First-principles data

Formula & Symmetry & Case & Method & Remark & Result & measured \\
\hline
Cu2ZnSiO4 & P-3m1, no. 164 & - & LDA+U & - & magnetization M 0.00 μB per atom & - \\
Hf3SnO8 & I-42m & - & DFT-PBEsol & - & density ρ 9.839 g/cc; mean nearest-neighbour (NN) spacing 2.031 Å; length of lattice vector a 5.042 Å; c-axis lattice parameter 10.38 Å; average distance from the Sn site to its 4 nearest neighbors 1.986 Å & - \\
MnTe & P63/mmc, no. 194 & under biaxial strain of +2.4% in the (0001) plane & DFT-PBEsol & - & magnetization M 0.00 μB per atom & - \\
lithium niobite (LiNbO2) & - & under biaxial strain of -2% in the (11-20) plane & DFT-PBEsol & without LO-TO splitting & top zone-centre optical mode 722 cm-1 & - \\
RbBSe3 & P21/c, no. 14 & under biaxial strain of -0.8% in the (100) plane & DFT-PBE & - & me* 0.83 m_0 & - \\
PbAl2S4 & Cccm, no. 66 & +2% biaxial strain in (001), no Poisson relaxation & PET-OMat-S (machine-learned potential) & - & total energy per atom referenced to zero strain 5.821 meV/atom; average of the two in-plane principal stresses (tension taken as positive) 1.857 GPa & - \\
WTi3C4 & R-3m, no. 166 & under biaxial strain of +1% in the (0001) plane & GFN1-xTB (tight binding) & - & total energy per atom referenced to zero strain 2.947 meV/atom; average of the two in-plane principal stresses (tension taken as positive) 4.827 GPa & - \\
HfTa2Mo3C6 & Pm, no. 6 & - & DFT-PBE & - & calculated E_gap 0.00 eV & - \\
MoC & P3m1, no. 156 & under biaxial strain of +1.5% in the (0001) plane & DFT (LDA) & - & average of the two in-plane principal stresses (tension taken as positive) 8.945 GPa & - \\
HfSnCl8 & P2, no. 3 & -1.5% uniaxial deformation along [100] & DFT-PBE & - & calculated Eg (direct) 2.265 eV & - \\
ZnPt & P213, no. 198 & - & PET-OMat-S (machine-learned potential) & - & volume per atom 15.0 Å^3/atom & ZnPt (P4/mmm): volume = 14.40 Å³/atom (diffraction) \\
KNbH3 & Pm-3m, no. 221 & under biaxial strain of +1% in the (111) plane & PET-OMAD-S (machine-learned potential) & - & lowest zone-center optical phonon frequency (negative if imaginary) 81.82 cm-1 & - \\